The (010) surface of Sr2Au3Ag (Cm) (9.4 Å film) was studied in v2-sregTM, where its work function equals 3.47 eV.
Within DFT (r2SCAN), the (110) surface plane of FeSi$_{2}$ (P4/mmm) (d$_{slab}$ = 7.6 Å) is found to have a work function of 4.91 eV. In the lab, FeSi2 (Cmce) shows a work function of 4.7 eV (film, ultraviolet photoelectron spectroscopy).
The (11$\bar{2}$0) surface plane of Ba$_{3}$Au (R$\bar{3}$m) (d$_{slab}$ = 13.8 Å) was studied in hybrid DFT (HSE06), where its work function equals 2.35 eV.
Within DFT-PBEsol, the (110) surface plane of CeHg (Pm$\bar{3}$m) (d$_{slab}$ = 8.0 Å) is found to have a work function of 3.32 eV.
The (100) surface plane of LaCo$_{2}$P$_{2}$ (P4/nmm) (d$_{slab}$ = 4.0 Å) was studied in r²SCAN+rVV10 (remark: doubtful), where its work function equals 3.31 eV.
Within DFT-PBEsol, the (100) surface plane of Ba$_{2}$Rh (P4$_{2}$/mnm) (d$_{slab}$ = 10.7 Å) is found to have a work function of 2.15 eV.
The (110) surface plane of Ti$_{6}$N$_{5}$ (C2/m) (d$_{slab}$ = 12.8 Å) was studied in hybrid DFT (HSE06), where its work function equals 3.22 eV.
The (110) surface plane of TaRuCoGa (F$\bar{4}$3m) (d$_{slab}$ = 8.5 Å) was studied in HISS (remark: doubtful), where its work function equals 4.50 eV.
Within optB86b-vdW, the (010) surface plane of KAu$_{3}$Sn$_{3}$ (Pmmn) (d$_{slab}$ = 11.5 Å) is found to have a work function of 4.20 eV.
The (110) surface of Y2IrNi (Fm-3m) (7.1 Å film) was studied in BLYP, where its work function equals 2.55 eV.
The (100) surface plane of CaPt$_{2}$GeSi (P4/nmm) (d$_{slab}$ = 6.4 Å) was studied in r²SCAN+SOC, where its work function equals 4.13 eV.
Within rev-vdW-DF2, the (110) surface plane of Rh$_{4}$Cu (I4/m) (d$_{slab}$ = 12.6 Å) is found to have a work function of 5.08 eV.
The (11-20) surface of beta-Nb2C (P-31m) (10.8 Å film) was studied in HISS, where its work function equals 3.24 eV.
A neutral Sb monovacancy (V$_{\mathrm{Sb}}$) (site 3 of 3) in a sheet of Sb$_{6}$STe$_{8}$ (simulation box of 30 atoms) was studied in DFT (LDA) (remark: doubtful), where its work function equals 5.44 eV.
The (0001) surface plane of RhZn$_{2}$Ga (P6$_{3}$/mmc) (d$_{slab}$ = 7.9 Å) was studied in optB88-vdW, where its work function equals 4.47 eV.
Within hybrid DFT (HSE06), the (101) surface of W2Mo (I4/mmm) (11.9 Å film) is found to have a work function of 4.05 eV.